Bi2Ti5Sn17O48 in C2/m by r2SCANh => atomic volume 11.9 Å3/atom
monoclinic FeSb2Se4 in C2/m by r2SCAN+rVV10 => atomic volume 25.3 Å3/atom
trigonal Al17ReTaZr35C18 in P3m1 by r²SCAN => atomic volume 17.2 Å3/atom
Y3NiSn3 in C2/m by r²SCAN => atomic volume 24.5 Å3/atom
KZn7Pd7AuF48 in R3 by r2SCAN0 => atomic volume 12.4 Å3/atom
CrB-type vanadium monoboride by r²SCAN => atomic volume 9.0 Å3/atom; vs experiment: volume = 9.16 Å³/atom (295 K, diffraction)
orthorhombic PdRb2S in Cmcm by HSE06 => atomic volume 28.3 Å3/atom
trigonal ordered Cs0.5RbK0.5TeO3 in P-3 by r2SCAN+rVV10 => atomic volume 21.9 Å3/atom
orthorhombic Tb4Ca5Ge10 in Cmmm by r²SCAN => atomic volume 23.4 Å3/atom
CsCl-type InLa by r²SCAN => atomic volume 31.0 Å3/atom
tetragonal Y3Si6N11 in P4bm by r²SCAN => atomic volume 11.9 Å3/atom
orthorhombic SnRa3Si3Se in Pnma by r2SCAN+rVV10 => atomic volume 34.8 Å3/atom
Hf2VCo3 in R-3m by r²SCAN => atomic volume 13.8 Å3/atom
monoclinic Al3ZnMg8Ag4Te16 in Pm by r²SCAN => atomic volume 32.2 Å3/atom
orthorhombic ZnLaCsTe3 in Cmcm by r²SCAN => atomic volume 39.8 Å3/atom; vs experiment: volume = 37.97 Å³/atom (153 K, diffraction)
monoclinic PdAg16Ca7Te16 in C2/m by HSEsol => atomic volume 26.2 Å3/atom